vdW-DF2 predicts that Li3LuAs2 in P-3m1, No. 164 has an E_form of -0.96 eV atom⁻¹.

SevenNet-0 (machine-learned potential) gives Pb3Sn3Se2Te4 in C2/m, No. 12 (remark: without LO-TO splitting) a highest Γ-point phonon frequency of 121 1/cm.

HSE gives In4N2PAs in I-4, No. 82 a mean atomic volume of 20.4 Å³ per atom.

GGA-PBEsol predicts that Ga2Al4P5As in P3m1, No. 156 has a mean atomic volume of 20.7 Å³ per atom.

CHGNet 0.3.0+D3(BJ) (machine-learned potential) gives orthorhombic LaGaO3 in Pnma (+0.75% biaxial strain in the (001) plane) a ΔE vs. the undeformed cell of 0.972 meV/atom and an average in-plane stress (σxx + σyy)/2 (tensile > 0) of 1.688 GPa.

r²SCAN predicts that chalcopyrite CuGaS2 has a mean atomic volume of 18.6 Å³ per atom. Measurements on it find a volume of 18.75 Å³/atom (diffraction).

SevenNet-0 (machine-learned potential) gives SbSO in I4/mmm, No. 139 a mean atomic volume of 17.6 Å³ per atom.

r²SCAN gives D022 TaPd3 in I4/mmm, No. 139 a unit-cell parameter a of 3.895 Å, a c-axis length of 8.004 Å, a crystallographic density Dx of 13.68 g/cc, an average nearest-neighbor distance of 2.754 Å, a smallest first-neighbour distance of palladium of 2.754 Å and a maximum first-shell bond length around palladium of 2.792 Å. Experimentally, TaPd3 (I4/mmm) has a = 3.88, c = 7.978 Å (diffraction).

mBEEF gives Lu3Al in Pm-3m, No. 221 a calculated electronic band gap of 0.00 eV.

GGA-PBEsol predicts that Ge4TeSeS4 in P1, No. 1 has an ε(0) of 10.4.

r²SCAN gives full-Heusler TiFe2Ge in Fm-3m (remark: without LO-TO splitting) a highest Γ-point phonon frequency of 306 1/cm.

WC predicts that YScAl4 in F-43m, No. 216 has a density of states within about 0.2 eV of the Fermi energy of 0.640 states/eV per atom.